First-principles data

According to vdW-DF2, Rh3Ru (Pmmm) (remark: doubtful) has a mean Fermi velocity of 3.781 10⁵ m/s.
According to PBEsol, YBa3 (P-6m2) (remark: doubtful) has a mean Fermi velocity of 1.930 10⁵ m/s.
According to r2SCAN, Sc2AuIn (P4/mmm) (at 2 GPa) (remark: doubtful) has a mean Fermi velocity of 3.836 10⁵ m/s.
According to vdW-DF-C09, hcp In (remark: doubtful) has a mean Fermi velocity of 13.01 10⁵ m/s.
At the PBEsol level, AgAu (Pmmn) (remark: doubtful) shows a mean Fermi velocity of 9.942 10⁵ m/s.
In experiments on unstrained V (Im-3m), the plasma energy is 5.16 eV (Drude fit by eye to infrared optical constants) and the plasma energy is 5.29 eV (from infrared Drude fit, optical). According to AM05, V (Im-3m) (+0.75% uniaxial strain along [111]) has a mean Fermi velocity of 4.051 10⁵ m/s, a Drude plasma energy (mean over directions) of 8.414 eV, a Drude plasma energy (in the basal plane) of 8.405 eV, a Drude plasma energy (along c) of 8.431 eV, a resistivity times mean free path, ρλ (mean over directions) of 3.370 10⁻¹⁶ Ω m² and a resistivity times mean free path, ρλ (in the basal plane) of 3.383 10⁻¹⁶ Ω m².
At the rSCAN level, RuMoV2 (Fm-3m) (lattice parameters set to Nb2MoRu values) (remark: doubtful) shows a mean Fermi velocity of 2.267 10⁵ m/s.
According to HSE06, AlGaNbTi (Pmmm) (biaxially strained by -1% in the (100) plane) has a mean Fermi velocity of 6.609 10⁵ m/s, an energy relative to the unstrained cell of 1.874 meV/atom and a mean in-plane stress, positive in tension of -1.809 GPa.
According to PBEsol, CuAg3 (P4/mmm) (remark: doubtful) has a mean Fermi velocity of 10.16 10⁵ m/s.
At the PBEsol level, AgSr2 (I4/mmm) shows a mean Fermi velocity of 4.035 10⁵ m/s, a Drude plasma energy (mean over directions) of 4.044 eV, a Drude plasma energy (in the basal plane) of 3.921 eV, a Drude plasma energy (along c) of 4.280 eV, a resistivity times mean free path, ρλ (mean over directions) of 16.29 10⁻¹⁶ Ω m² and a resistivity times mean free path, ρλ (in the basal plane) of 16.36 10⁻¹⁶ Ω m².
According to r²SCAN+SOC, PdPt3 (Pm-3m) (lattice parameters set to Pt3Ag values) (remark: doubtful) has a mean Fermi velocity of 2.808 10⁵ m/s.
According to LDA, BaNa2Y (P4/mmm) (remark: doubtful) has a mean Fermi velocity of 2.202 10⁵ m/s.
According to rMS-RPBEl, NiPdAgIn (Pmmm) (remark: doubtful) has a mean Fermi velocity of 4.656 10⁵ m/s.
At the r²SCAN+D3(BJ)-ATM level, Li2ZrY (Fm-3m) (lattice parameters set to YZrZn2 values) (remark: doubtful) shows a mean Fermi velocity of 2.494 10⁵ m/s.
According to rSCAN, Pd2CuMg (P4/mmm) has a mean Fermi velocity of 7.955 10⁵ m/s.
At the r2SCAN level, AlZnTa2 (I4/mmm) (lattice parameters set to Ta2AuAl values) (remark: doubtful) shows a mean Fermi velocity of 5.700 10⁵ m/s, a Drude plasma energy (along c) of 4.373 eV and a resistivity times mean free path, ρλ (along c) of 15.77 10⁻¹⁶ Ω m².